Calculated properties

Crystal; Symmetry; System; lab value; Method; Remark; Result
SnZnTi2; Pmmm; (110) face, 7.1 Å thick film; -; DFT-PBE; -; workfunction 3.86 eV
Mo2NbZrS8; P3m1; Fe on the Mo site (Fe_Mo) (site 2 of 2), 1/6 substitution; -; vdW-DF-C09; doubtful: it includes the strain energy of another functional's geometry; substitution energy 2.81 eV
theta-Al2O3; -; (110) face, 5.7 Å thick film; bulk Al2O3 (θ, C2/m): band gap 7.4 eV; PBE0@PBE; -; computed bandgap 6.39 eV
mitrofanovite Pt3Te4; R-3m; P on the Te site (P_Te) (site 2 of 2), 1/16 substitution; -; DFT (LDA); doubtful: it includes the strain energy of another functional's geometry; substitution energy 0.55 eV
FeCo; -; (110) surface slab, ≈10 Å thick, Fe → Ga substitution at the outermost Fe sites; -; DFT-PBE; -; "⟨dNN⟩ 2.415 Å; thickness d from the bottommost to the topmost atom 8.310 Å; substituent–host NN distance in the slab 2.474 Å"
Li3PSe4; I-42m; -; -; DFT-HSE06; -; computed bandgap 2.91 eV
Al3GaAs4; Cm; (010) face, 9.9 Å thick film; -; DFT (LDA); -; valence band maximum below the vacuum level 5.56 eV
Sb2Te3; R-3m; atomically thin sheet, 1-layer; -; DFT (LDA); -; valence band maximum below the vacuum level 5.17 eV
AlGaAs2; P3m1; -; -; DFT-PBEsol; -; "cell length a 4.011 Å; cell length c 13.20 Å; calculated density 4.453 g cm⁻³; ⟨dNN⟩ 2.460 Å; shortest interatomic distance 2.456 Å"
Ga3Sb2P; Imm2; (010) face, 18.7 Å thick film; -; DFT-r2SCAN; -; valence band maximum below the vacuum level 4.73 eV
Al2BAs3; P3m1; (11-20) surface, 3.8 Å film; -; DFT-PBEsol; -; valence band maximum below the vacuum level 5.49 eV
high-temperature tetragonal NbPO5; -; -; -; PBE0@PBE; -; computed bandgap 6.08 eV
CoRuTaTi; P4mm; -; -; PET-OMat-S (machine-learned potential); -; "elastic modulus C44 78.41 GPa; isotropic Poisson ratio (VRH) 0.335; longitudinal sound speed in the polycrystalline material 5.221 km s⁻¹; transverse sound velocity vt of the polycrystalline aggregate 2.600 km s⁻¹; elastic Debye temperature θD 354.9 K"
SiGe; Pmm2; -; -; DFT-PBE; -; ΔHf 0.03 eV per atom
GaInPt; F-43m; (110) face, 6.5 Å thick film; -; DFT-PBEsol; -; density of states within about 0.2 eV of the Fermi energy 0.612 states/eV per atom
In5P2Sb3; Imm2; -; -; PET-MAD-S 1.6 (machine-learned potential); -; lowest ω_opt(Γ) (< 0 if imaginary) 40.16 cm^-1
Bi2OS2; P4/nmm; -; band gap 0.99 eV (tetragonal layered, CeOBiS2 type, powder, diffuse reflectance); HSE06@PBE; -; computed bandgap 1.17 eV
NiSe; P4/nmm; atomically thin sheet, number of layers: 4; -; DFT (LDA); -; workfunction 4.75 eV
BiSbSeTe2; R3m; -; -; MACE-MPA-0+D3(BJ) (machine-learned potential); -; cell volume per atom 30.9 Å3/atom
TiMgSnTe4; -; atomically thin sheet; -; DFT-PBE; -; "cell length a 4.110 Å; thickness d from the bottommost to the topmost atom 11.09 Å"
monoclinic InSe; -; atomically thin sheet, 1-layer; InSe (gamma, layered, R3m): optical gap 1.69 eV (few layers, 3 layers, 300 K, photoluminescence); PBE+D3(BJ); -; computed bandgap 1.75 eV
o-HfO2; Pca21; -; HfO2 (amorphous): band gap 5.7 eV (electron energy loss spectroscopy); DFT-PBEsol; -; "computed width of the largest electronic gap close to EF 4.410 eV; computed HOMO-LUMO gap 4.410 eV"
GaAl2As3; Immm; (001) surface, 22.4 Å film; -; DFT (LDA); doubtful: it includes the strain energy of another functional's geometry; surface energy per unit area 0.94 J/m2
Ru2PAs; Pmc21; (010) surface, 19.4 Å film; -; DFT-PBE; -; surface energy per unit area 1.87 J/m2